Simulation summary

Ni2CuAl4 in R3m by BEEF-vdW -> volume per atom 13.7 A^3/atom
triclinic C17H10N5O8Te4 in P-1 by rVV10 -> volume per atom 12.8 A^3/atom
LaNi in Cmcm by r²SCAN -> volume per atom 22.7 A^3/atom
monoclinic copper germanium selenide in Cm by HSE -> volume per atom 22.0 A^3/atom; vs lab value: Cu2GeSe3 (Cc): volume = 21.48 Å³/atom (293 K, diffraction)